Sr2HfZrO6 in P4/mmm by SevenNet-l3i5+D3(BJ) (machine-learned potential) -> atomic volume 14.3 Å3/atom
FeAlBi2O6 in Cm, #8, in the unit cell of Bi2RuFeO6 by RPBE -> magnetic moment per atom 0.49 μ_B/atom
ZrHfSe4 in Pc, #7 by GGA-PBEsol -> atomic volume 22.5 Å3/atom
SnO2 in P6222 by r²SCAN -> atomic volume 22.7 Å3/atom [experiment: SnO2 (P42/mnm): volume 11.91 Å³/atom (diffraction)]
InPdLu in P-62m, #189, (0001)-plane biaxial strain: +1% by GGA-PBE -> electronic density of states near the Fermi level (within about 0.2 eV) 0.632 states/eV per atom
CoPtOSe in R3m, #160 by PET-MAD-S 1.6 (machine-learned potential) -> second-order elastic constant C44 54.28 GPa, isotropic Poisson ratio (VRH) 0.334, polycrystalline longitudinal sound velocity 4.941 km/s, S-wave velocity of the polycrystalline material 2.469 km/s, Debye temperature from elastic constants 345.1 K
SnBaS2 in R-3m, #166 by GGA-PBEsol -> atomic volume 28.1 Å3/atom [experiment: SnBaS2 (P21/c): volume 28.57 Å³/atom (diffraction)]
KSrCO3F in P-6m2, +2% biaxial strain in the (0001) plane by GGA-PBE -> electron effective mass 0.61 mₑ
In4Ga3AlN8 in P-4, +1% biaxial strain in the (001) plane by MACE-MPA-0 (machine-learned potential) -> atomic volume 13.6 Å3/atom
WSiC2 in P-4m2 by GGA-PBE -> electronic density of states near the Fermi level (within about 0.2 eV) 0.689 states/eV per atom, average Fermi velocity 3.955 10⁵ m/s, unscreened plasma energy averaged over polarisation directions 5.591 eV, unscreened plasma energy in the basal plane 5.792 eV, unscreened plasma frequency along c 5.166 eV, ⟨ρλ⟩ (orientational average) 7.683 10⁻¹⁶ Ω m²
ZrHf3O8 in Pmm2, #25, +1% uniaxial strain parallel to [001] by DFT-LDA -> computed band-gap energy 4.34 eV
Al3As2Sb in P3m1, #156 by GGA-PBEsol -> Voigt–Reuss–Hill shear modulus 34.79 GPa, Hill-averaged Young's modulus 88.39 GPa, second-order elastic constant C11 116.3 GPa, second-order elastic constant C12 40.11 GPa, second-order elastic constant C13 34.51 GPa
NiCo2Cu in R-3m, #166 by EAM (force field) -> atomic volume 11.2 Å3/atom
CaCO3 in Pnma, -1.6% biaxial strain in the (001) plane by r²SCAN -> longest C–X distance (X = first-shell neighbor) 1.293 Å, out-of-plane strain ε⊥ for the (001) orientation 2.533 %
ZnCdSi2O6 in R3, #146, (0001)-plane biaxial strain: +3% by GGA-PBEsol -> computed minimum direct band gap 2.870 eV
Cr2Ti2ZrN5 in R3m, #160, +1% uniaxial strain parallel to [0001] by GGA-PBE -> mean lateral strain ε_lat -0.254 %
HgCdI4 in P-4m2, #115, (001) biaxial strain, ε∥ = -2.25%, ε⊥ = 0 by HSE06@PBE -> computed minimum direct band gap 2.373 eV
Pd3Ir in P-6m2, #187, pressure: 2 GPa by GGA-PBE -> D(EF) 1.738 states/eV per atom
NbTa2TiO8 in Cmmm, #65, pressure: 4 GPa by revPBE -> electronic density of states near the Fermi level (within about 0.4 eV) 0.537 states/eV per atom
Al2InLa2Sb in Imm2, #44, (001)-plane biaxial strain: -3% by GGA-PBEsol -> unit-cell edge length a 4.326 Å, cell parameter along the b axis 4.361 Å, lattice constant c 16.04 Å, calculated density 6.236 g/cc, average nearest-neighbor distance 2.815 Å, minimum first-shell distance around Al 2.537 Å
MnFe2Co2Ni7 in Amm2 by SevenNet-0 (machine-learned potential) -> atomic volume 11.0 Å3/atom
Sn3HfS8 in P2/m, #10, (001)-plane biaxial strain: -0.5% by PBE+D3(BJ) -> unit-cell edge length a 6.321 Å, cell parameter along the b axis 3.626 Å, lattice constant c 11.65 Å, calculated density 4.920 g/cc, average nearest-neighbor distance 2.560 Å, minimum first-shell distance around Sn 2.559 Å
In6P5As in P3m1 by GFN1-xTB (tight binding) -> Voigt–Reuss–Hill shear modulus 22.65 GPa, Hill-averaged Young's modulus 60.91 GPa, second-order elastic constant C11 100.0 GPa, second-order elastic constant C12 50.73 GPa, second-order elastic constant C13 44.79 GPa, second-order elastic constant C33 106.6 GPa
Cd2SeTe in P3m1, #156 by bond-order (force field) -> atomic volume 30.7 Å3/atom
CoPtSmGe2 in P4/nmm, #129 by GGA-PBE -> unit-cell edge length a 4.157 Å, lattice constant c 10.36 Å
TaHfSiGe in Pmmm, #47 by GGA-PBE -> enthalpy of formation -0.30 eV atom⁻¹
Mn2ZnAl in P4/mmm, +2.25% shear strain between [110] and [001] by DFT-LDA -> magnetic moment per atom 1.19 μ_B/atom
ZrMoN2 in P-6m2, #187 by PET-OMAD-S (machine-learned potential) -> incompressibility 277 GPa
Pb2CGe in Cm, #8 by PET-OMat-S (machine-learned potential) -> enthalpy of formation 0.88 eV atom⁻¹
WMo3S8 in P-6m2, +2% biaxial strain in the (0001) plane by PBE+D3(BJ) -> atomic volume 17.9 Å3/atom
RuSi2 in Fm-3m, #225 by PW91 -> atomic volume 15.3 Å3/atom
Al5InP6 in P3m1, #156 by r²SCAN -> electron effective mass 0.34 mₑ